DFT results

PBE0 predicts that RbZn₄As₃ in P4/mmm (under biaxial strain of -1.5% in the (001) plane) has a calculated electronic band gap of 1.46 eV. Measurements on unstrained RbZn4As3 (P4/mmm) find a band gap of 0.58 eV (polycrystal, Arrhenius fit of intrinsic resistivity above 595 K). PBEsol predicts that RhCo in Pm3̄m (remark: doubtful) has a formation energy per atom of 0.22 eV atom⁻¹. GLLB-SC gives B₆N₅P in R3 (under biaxial strain of -3.6% in the (0001) plane) a directionally averaged hole effective mass (harmonic mean) of 0.746 m₀. PBE predicts that Sr3SnTi2O9 in P-3m1 has a directionally averaged hole effective mass (harmonic mean) of 1.085 m₀. PBE gives Hg4SSeTe2 in P4/mmm (remark: doubtful) a formation energy per atom of 0.03 eV atom⁻¹. PBE gives Y₄As₃F₃ in P2/m a formation energy per atom of -2.35 eV atom⁻¹. GW (G0W0@PBEsol) gives InAlO₃ in P6₃/mmc a calculated electronic band gap of 4.10 eV. PBE gives Sn₂Ge₃SiN₈ in Pm (under biaxial strain of -1% in the (001) plane) an energy difference ΔE with respect to the unstrained lattice of 2.307 meV/atom and a ⟨σ∥⟩ (tension positive) of -2.596 GPa. revPBE predicts that a 2D sheet of SnGeS₄ (at the lattice parameters of SnGeSe₄) has an E_vac − E_CBM of 5.70 eV. PBE predicts that K8LiAlP4 in C2/m (+1.5% biaxial strain in the (010) plane, other dimensions held) has an energy difference ΔE with respect to the unstrained lattice of 1.469 meV/atom and a ⟨σ∥⟩ (tension positive) of 0.463 GPa. PET-OMat-S+D3(BJ) (machine-learned potential) gives W₃MoSe₄Te₄ in Pmm2 a compression modulus of 52 GPa. HSE06 predicts that Ba4AlFeNb2O12 in Amm2 (+3% uniaxial strain along [010]) has a magnetic moment of 0.25 μ_B/atom.